First-principles data

compound & space group & case & functional & remark & result & lab value \\
\hline
Cr$_{3}$Rh & Pm$\bar{3}$m, cubic & - & TASK & - & density of states within about 0.2 eV of the Fermi energy 1.261 states/eV per atom; mean Fermi speed 4.121 10⁵ m/s & - \\
ordered TlCd$_{0.5}$Zn$_{0.5}$F$_{3}$ & P4/mmm, tetragonal & +2.4% (001) biaxial strain & PBEsol & - & wavenumber of the lowest-lying optical phonon at the Brillouin zone centre (negative if imaginary) -52.45 cm^-1; mean high-frequency relative permittivity 3.350; static refractive index n(0) averaged over directions 1.830; n$_{e}$ − n$_{o}$ 0.015 & - \\
NbRu$_{5}$Si$_{4}$ & P4/mmm, tetragonal & - & PET-MAD-S 1.6 (machine-learned potential) & - & polycrystalline shear modulus in the Voigt-Reuss-Hill approximation 100.2 GPa; Hill-averaged Young's modulus 261.4 GPa; elastic tensor component C$_{11}$ 395.2 GPa; elastic tensor component C$_{12}$ 130.8 GPa; elastic tensor component C$_{13}$ 145.5 GPa; elastic tensor component C$_{33}$ 371.2 GPa & - \\
CdSe & P42/mnm & - & SCAN & - & volume per atom 30.1 Å³ per atom & CdSe (P63mc): volume = 28.05 Å³/atom (diffraction) \\
TlGeSbI6 & P312 & - & revTPSS & - & directional harmonic mean hole mass ⟨1/m$_{h}$*⟩⁻¹ 0.404 mₑ & - \\
ordered Cd$_{0.4}$Hg$_{0.4}$Zn$_{0.2}$Te & Imm2, orthorhombic & - & PET-OMat-S (machine-learned potential) & - & bulk modulus B 34 GPa & - \\
POCl & P4/nmm, tetragonal & - & rev-vdW-DF2 & without LO-TO splitting & highest optical phonon frequency at Γ 550 cm^-1 & - \\
Nb$_{2}$Pt & I4/mcm, tetragonal & pressure: 9 GPa & PET-MAD-S 1.6 (machine-learned potential) & - & wavenumber of the lowest-lying optical phonon at the Brillouin zone centre (negative if imaginary) 91.07 cm^-1 & - \\
Cd$_{3}$SSe$_{2}$ & P31m, trigonal & - & Stillinger-Weber (force field) & - & volume per atom 26.7 Å³ per atom & - \\
Ca$_{8}$Cd$_{3}$Ag & P422, tetragonal & - & PET-MAD-S 1.6 (machine-learned potential) & without LO-TO splitting & highest optical phonon frequency at Γ 168 cm^-1 & - \\
Ga$_{2}$AlP$_{2}$As & Cm, monoclinic & +0.8% axial strain in the [100] direction & PBEsol & - & wavenumber of the lowest-lying optical phonon at the Brillouin zone centre (negative if imaginary) 64.05 cm^-1 & - \\
CoPb$_{2}$ & I4/mcm, tetragonal & - & PET-OMat-S (machine-learned potential) & - & volume per atom 21.8 Å³ per atom & - \\
Mg$_{3}$FeO$_{4}$ & Pm$\bar{3}$m, cubic & - & PBEsol+SOC & not the ground state & largest local magnetic moment (spin contribution) 3.329 μB; magnitude of the largest atomic orbital magnetic moment 0.231 μB & - \\
K$_{2}$HSBr & P2$_{1}$/m, monoclinic & - & r2SCAN & - & computed minimum vertical band gap 4.047 eV & - \\
ordered In$_{0.2}$Ga$_{0.8}$P$_{0.4}$As$_{0.6}$ & I$\bar{4}$m2, tetragonal & - & MACE-MPA-0 (machine-learned potential) & without LO-TO splitting & highest optical phonon frequency at Γ 343 cm^-1 & - \\
ordered Hg$_{0.2}$Mg$_{0.8}$S & I$\bar{4}$m2, tetragonal & - & HSE06 & - & wavenumber of the lowest-lying optical phonon at the Brillouin zone centre (negative if imaginary) 37.86 cm^-1 & - \\
YLiSTe & R-3m & - & BEEF-vdW & - & formation energy -1.60 eV atom⁻¹ & - \\
Ti$_{3}$Mo$_{3}$Ge$_{2}$Si & P$\bar{6}$2m, hexagonal & - & PET-MAD-S 1.6 (machine-learned potential) & - & formation energy -0.59 eV atom⁻¹ & - \\
ordered In$_{0.5}$Al$_{0.5}$P$_{0.25}$As$_{0.75}$ & P$\bar{4}$m2, tetragonal & +2% (110) biaxial strain, out-of-plane dimension fixed & PBEsol+D4 & - & computed energy band gap 0.66 eV & - \\
WCo & Pmma & -0.75% biaxial strain in the (001) plane & PET-MAD-S 1.6 (machine-learned potential) & - & wavenumber of the lowest-lying optical phonon at the Brillouin zone centre (negative if imaginary) 37.60 cm^-1 & - \\
Nb$_{2}$IrPt$_{5}$ & I4/mmm, tetragonal & - & HSE06 & - & volume per atom 15.4 Å³ per atom & - \\
ordered W$_{0.25}$Mo$_{0.75}$Te$_{2}$ & Imm2, orthorhombic & +3% (010) biaxial strain & evGW@r²SCAN & - & computed minimum vertical band gap 1.160 eV & - \\
hexagonal magnesium boron nitride & - & +3% axial strain in the [1$\bar{1}$00] direction & SCAN0 & - & computed energy band gap 3.16 eV & - \\
Zr$_{3}$CuAu$_{2}$Ga$_{3}$Sn$_{3}$ & P$\bar{1}$, triclinic & - & HSE06 & - & computed energy band gap 0.00 eV & - \\